Calculated properties

| crystal | space group | method | result | observed |
|---|---|---|---|---|
| KIn(SeO$_4$)$_2$ | R$\bar{3}$, rhombohedral | r2SCAN | highest Γ-point phonon frequency without LO–TO splitting 972 cm^-1; Raman shift of the strongest line from 120 to 400 cm⁻¹ 302 cm^-1; Raman efficiency of the most intense line between 120 and 400 cm⁻¹ 98.6 10⁻⁹ per cm and steradian; total Raman efficiency S$_{tot}$ in the 120–400 cm⁻¹ window without LO lines 197.1 10⁻⁹ per cm and steradian; integrated intensity of the strongest Raman peak between 120 and 400 cm⁻¹ relative to the whole spectrum 17 % | - |
| hafnium titanium hydride HfTiH$_3$ | Cmme, orthorhombic | r2SCAN | highest Γ-point phonon frequency without LO–TO splitting 1416 cm^-1; minimum optical vibrational frequency 118 cm^-1; vibrational frequency of hydrogen moving in phase with its own copies 1264 cm^-1 | - |
| BiSb(PO$_4$)$_2$ | Pm, monoclinic | r2SCAN | highest Γ-point phonon frequency without LO–TO splitting 1101 cm^-1; Raman efficiency of the most intense line between 120 and 400 cm⁻¹ 123.3 10⁻⁹ per cm and steradian; total Raman efficiency S$_{tot}$ in the 120–400 cm⁻¹ window without LO lines 346.1 10⁻⁹ per cm and steradian; integrated intensity of the strongest Raman peak between 120 and 400 cm⁻¹ relative to the whole spectrum 19 % | - |
| calcium palladium arsenide CaPd$_2$As$_2$ | I4/mmm, tetragonal | r2SCAN | highest Γ-point phonon frequency without LO–TO splitting 242 cm^-1; minimum optical vibrational frequency 41 cm^-1; vibrational frequency of calcium moving in phase with its own copies 137 cm^-1 | - |
| ThCr2Si2-type BaPd2As2 | I4/mmm | r2SCAN | highest Γ-point phonon frequency without LO–TO splitting 170 cm^-1; minimum optical vibrational frequency -33 cm^-1 | - |
| Sr2Nb2O7 | Cmc21 | r2SCAN | highest Γ-point phonon frequency without LO–TO splitting 859 cm^-1; Raman shift of the strongest line from 120 to 400 cm⁻¹ 215 cm^-1; Raman efficiency of the most intense line between 120 and 400 cm⁻¹ 222.6 10⁻⁹ per cm and steradian; total Raman efficiency S$_{tot}$ in the 120–400 cm⁻¹ window without LO lines 966.4 10⁻⁹ per cm and steradian; integrated intensity of the strongest Raman peak between 120 and 400 cm⁻¹ relative to the whole spectrum 9 % | highest zone-centre phonon 864.9 cm⁻¹ (300 K, Raman scattering) |
| divanadium hydride | P$\bar{4}$m2, tetragonal | r2SCAN | highest Γ-point phonon frequency without LO–TO splitting 1576 cm^-1; minimum optical vibrational frequency 265 cm^-1; vibrational frequency of hydrogen moving in phase with its own copies 1429 cm^-1 | - |
| La$_2$Zn$_{17}$ intermetallic | R$\bar{3}$m, rhombohedral | r2SCAN | highest Γ-point phonon frequency without LO–TO splitting 233 cm^-1; minimum optical vibrational frequency 72 cm^-1; vibrational frequency of lanthanum moving in phase with its own copies 123 cm^-1 | - |
| lithium cobalt titanium oxide LiCoTi$_2$O$_6$ | R3, rhombohedral | r2SCAN+rVV10 | highest Γ-point phonon frequency without LO–TO splitting 754 cm^-1; frequency ω of the phonon with the highest infrared intensity 598 cm^-1; strongest IR peak intensity normalized to the sum of all IR intensities 30 %; IR intensity of the strongest mode 3792 km/mol per formula unit; volume-normalized sum of all IR mode intensities 136.44 km/mol per Å³ | - |
| RbPaCl6 | R-3 | r2SCAN+rVV10 | highest Γ-point phonon frequency without LO–TO splitting 341 cm^-1; Raman efficiency of the most intense line between 120 and 400 cm⁻¹ 360.9 10⁻⁹ per cm and steradian; total Raman efficiency S$_{tot}$ in the 120–400 cm⁻¹ window without LO lines 863.3 10⁻⁹ per cm and steradian; integrated intensity of the strongest Raman peak between 120 and 400 cm⁻¹ relative to the whole spectrum 41 % | - |
| sodium cyanate | Pnma, orthorhombic | r2SCAN | highest Γ-point phonon frequency without LO–TO splitting 2341 cm^-1; ν (strongest Raman line) 140 cm^-1; absolute Raman efficiency of the dominant line at wavenumbers greater than 50 cm⁻¹ 72.8 10⁻⁹ per cm and steradian; Raman efficiency summed over all non-longitudinal modes above 50 cm⁻¹ 218.6 10⁻⁹ per cm and steradian; Raman peak area ratio A$_{strongest}$/A$_{total}$ for non-LO modes above 50 cm⁻¹ 33 % | - |
| Li$_4$BaCu$_2$ intermetallic | P4/mmm, tetragonal | r2SCAN | highest Γ-point phonon frequency without LO–TO splitting 428 cm^-1; minimum optical vibrational frequency 4 cm^-1; vibrational frequency of barium moving in phase with its own copies 37 cm^-1 | - |
| sodium metaborate | P2$_1$/c, monoclinic | r2SCAN | highest Γ-point phonon frequency without LO–TO splitting 1465 cm^-1; Raman shift of the most intense line above 50 cm⁻¹ 1465 cm^-1; absolute Raman efficiency of the dominant line at wavenumbers greater than 50 cm⁻¹ 12.5 10⁻⁹ per cm and steradian; Raman efficiency summed over all non-longitudinal modes above 50 cm⁻¹ 37.8 10⁻⁹ per cm and steradian; Raman peak area ratio A$_{strongest}$/A$_{total}$ for non-LO modes above 50 cm⁻¹ 33 % | - |
| ScTaO$_2$F$_4$ | Amm2, orthorhombic | r2SCAN+rVV10 | highest Γ-point phonon frequency without LO–TO splitting 637 cm^-1; Raman shift of the strongest line from 120 to 400 cm⁻¹ 252 cm^-1; Raman efficiency of the most intense line between 120 and 400 cm⁻¹ 578.6 10⁻⁹ per cm and steradian; total Raman efficiency S$_{tot}$ in the 120–400 cm⁻¹ window without LO lines 1855.6 10⁻⁹ per cm and steradian; integrated intensity of the strongest Raman peak between 120 and 400 cm⁻¹ relative to the whole spectrum 19 % | - |
| pyrite-type nickel diphosphide | - | r2SCAN | highest Γ-point phonon frequency without LO–TO splitting 495 cm^-1; minimum optical vibrational frequency 173 cm^-1; r.m.s. frequency √⟨ω²⟩ of the vibrational modes 323 cm^-1 | - |
| lithium tantalum gold hydride LiTa$_3$Au$_2$H$_4$ | P4/mmm, tetragonal | r2SCAN | highest Γ-point phonon frequency without LO–TO splitting 1368 cm^-1; minimum optical vibrational frequency 52 cm^-1; vibrational frequency of hydrogen moving in phase with its own copies 1236 cm^-1 | - |
| ordered BaBr$_{0.5}$Cl$_{1.5}$ | Pn$\bar{3}$m, cubic | r2SCAN+rVV10 | highest Γ-point phonon frequency without LO–TO splitting 177 cm^-1; Raman shift of the strongest line from 120 to 400 cm⁻¹ 152 cm^-1; Raman efficiency of the most intense line between 120 and 400 cm⁻¹ 136.4 10⁻⁹ per cm and steradian; total Raman efficiency S$_{tot}$ in the 120–400 cm⁻¹ window without LO lines 148.0 10⁻⁹ per cm and steradian; integrated intensity of the strongest Raman peak between 120 and 400 cm⁻¹ relative to the whole spectrum 86 % | - |
| Cu$_2$MgSiS$_4$ | Pmn2$_1$, orthorhombic | r2SCAN | highest Γ-point phonon frequency without LO–TO splitting 516 cm^-1; Raman shift of the strongest line from 120 to 400 cm⁻¹ 387 cm^-1; Raman efficiency of the most intense line between 120 and 400 cm⁻¹ 1105.7 10⁻⁹ per cm and steradian; total Raman efficiency S$_{tot}$ in the 120–400 cm⁻¹ window without LO lines 3123.3 10⁻⁹ per cm and steradian; integrated intensity of the strongest Raman peak between 120 and 400 cm⁻¹ relative to the whole spectrum 34 % | - |
| Cs2LiRhCl6 | P-3m1 | r2SCAN+rVV10 | highest Γ-point phonon frequency without LO–TO splitting 355 cm^-1; ν (strongest Raman line) 305 cm^-1; absolute Raman efficiency of the dominant line at wavenumbers greater than 50 cm⁻¹ 274.5 10⁻⁹ per cm and steradian; Raman efficiency summed over all non-longitudinal modes above 50 cm⁻¹ 821.8 10⁻⁹ per cm and steradian; Raman peak area ratio A$_{strongest}$/A$_{total}$ for non-LO modes above 50 cm⁻¹ 33 % | - |
| Ba4SnS4F4 | I-42m | r2SCAN | highest Γ-point phonon frequency without LO–TO splitting 359 cm^-1; Raman shift of the strongest line from 120 to 400 cm⁻¹ 338 cm^-1; Raman efficiency of the most intense line between 120 and 400 cm⁻¹ 307.4 10⁻⁹ per cm and steradian; total Raman efficiency S$_{tot}$ in the 120–400 cm⁻¹ window without LO lines 788.2 10⁻⁹ per cm and steradian; integrated intensity of the strongest Raman peak between 120 and 400 cm⁻¹ relative to the whole spectrum 36 % | - |
| CsPbPO$_4$ | Pnma, orthorhombic | r2SCAN | highest Γ-point phonon frequency without LO–TO splitting 1059 cm^-1; Raman shift of the strongest line from 120 to 400 cm⁻¹ 217 cm^-1; Raman efficiency of the most intense line between 120 and 400 cm⁻¹ 130.7 10⁻⁹ per cm and steradian; total Raman efficiency S$_{tot}$ in the 120–400 cm⁻¹ window without LO lines 228.6 10⁻⁹ per cm and steradian; integrated intensity of the strongest Raman peak between 120 and 400 cm⁻¹ relative to the whole spectrum 28 % | - |
| KNO3 | R3m | r2SCAN | highest Γ-point phonon frequency without LO–TO splitting 1374 cm^-1; Raman shift of the strongest line from 120 to 400 cm⁻¹ 138 cm^-1; Raman efficiency of the most intense line between 120 and 400 cm⁻¹ 145.5 10⁻⁹ per cm and steradian; total Raman efficiency S$_{tot}$ in the 120–400 cm⁻¹ window without LO lines 186.5 10⁻⁹ per cm and steradian; integrated intensity of the strongest Raman peak between 120 and 400 cm⁻¹ relative to the whole spectrum 57 % | - |
| LuPd2Si2 | I4/mmm | r2SCAN | highest Γ-point phonon frequency without LO–TO splitting 485 cm^-1; minimum optical vibrational frequency 93 cm^-1; vibrational frequency of lutetium moving in phase with its own copies 87 cm^-1 | - |
| aluminum arsenite | R$\bar{3}$, rhombohedral | r2SCAN+rVV10 | highest Γ-point phonon frequency without LO–TO splitting 810 cm^-1; Raman shift of the strongest line from 120 to 400 cm⁻¹ 262 cm^-1; Raman efficiency of the most intense line between 120 and 400 cm⁻¹ 119.5 10⁻⁹ per cm and steradian; total Raman efficiency S$_{tot}$ in the 120–400 cm⁻¹ window without LO lines 244.5 10⁻⁹ per cm and steradian; integrated intensity of the strongest Raman peak between 120 and 400 cm⁻¹ relative to the whole spectrum 23 % | - |
| Sc$_2$Zr$_4$NbIr$_3$ intermetallic | P4/mbm, tetragonal | r2SCAN | highest Γ-point phonon frequency without LO–TO splitting 234 cm^-1; minimum optical vibrational frequency 35 cm^-1; vibrational frequency of scandium moving in phase with its own copies 153 cm^-1 | - |
| Lu$_6$YOs$_3$ intermetallic | P4mm, tetragonal | r2SCAN | highest Γ-point phonon frequency without LO–TO splitting 187 cm^-1; minimum optical vibrational frequency 23 cm^-1; vibrational frequency of yttrium moving in phase with its own copies 128 cm^-1 | - |
| lanthanum oxybromide | P4/nmm, tetragonal | r2SCAN | highest Γ-point phonon frequency without LO–TO splitting 454 cm^-1; Raman shift of the strongest line from 120 to 400 cm⁻¹ 313 cm^-1; Raman efficiency of the most intense line between 120 and 400 cm⁻¹ 144.0 10⁻⁹ per cm and steradian; total Raman efficiency S$_{tot}$ in the 120–400 cm⁻¹ window without LO lines 167.9 10⁻⁹ per cm and steradian; integrated intensity of the strongest Raman peak between 120 and 400 cm⁻¹ relative to the whole spectrum 30 % | - |
| cesium thorium bromide Cs₂ThBr₆ | Fm-3m | r2SCAN+rVV10 | highest Γ-point phonon frequency without LO–TO splitting 193 cm^-1; Raman shift of the strongest line from 120 to 400 cm⁻¹ 193 cm^-1; Raman efficiency of the most intense line between 120 and 400 cm⁻¹ 182.2 10⁻⁹ per cm and steradian; total Raman efficiency S$_{tot}$ in the 120–400 cm⁻¹ window without LO lines 182.3 10⁻⁹ per cm and steradian; integrated intensity of the strongest Raman peak between 120 and 400 cm⁻¹ relative to the whole spectrum 29 % | - |
| Cs$_4$(N$_3$)$_3$Br | P4$_2$/mmc, tetragonal | r2SCAN | highest Γ-point phonon frequency without LO–TO splitting 2119 cm^-1; Raman shift of the strongest line from 120 to 400 cm⁻¹ 126 cm^-1; Raman efficiency of the most intense line between 120 and 400 cm⁻¹ 338.3 10⁻⁹ per cm and steradian; total Raman efficiency S$_{tot}$ in the 120–400 cm⁻¹ window without LO lines 620.2 10⁻⁹ per cm and steradian; integrated intensity of the strongest Raman peak between 120 and 400 cm⁻¹ relative to the whole spectrum 29 % | - |
| KNaB$_2$O$_4$ | R32, rhombohedral | r2SCAN | highest Γ-point phonon frequency without LO–TO splitting 1585 cm^-1 | - |
| K$_2$Ga$_2$As$_2$O$_7$ | R$\bar{3}$m, rhombohedral | r2SCAN | highest Γ-point phonon frequency without LO–TO splitting 977 cm^-1; frequency ω of the phonon with the highest infrared intensity 643 cm^-1; strongest IR peak intensity normalized to the sum of all IR intensities 60 %; IR intensity of the strongest mode 4032 km/mol per formula unit; volume-normalized sum of all IR mode intensities 29.55 km/mol per Å³ | - |
| SnBr2 | Pnma | r2SCAN+rVV10 | highest Γ-point phonon frequency without LO–TO splitting 179 cm^-1; Raman shift of the strongest line from 120 to 400 cm⁻¹ 145 cm^-1; Raman efficiency of the most intense line between 120 and 400 cm⁻¹ 2348.1 10⁻⁹ per cm and steradian; total Raman efficiency S$_{tot}$ in the 120–400 cm⁻¹ window without LO lines 2834.2 10⁻⁹ per cm and steradian; integrated intensity of the strongest Raman peak between 120 and 400 cm⁻¹ relative to the whole spectrum 40 % | - |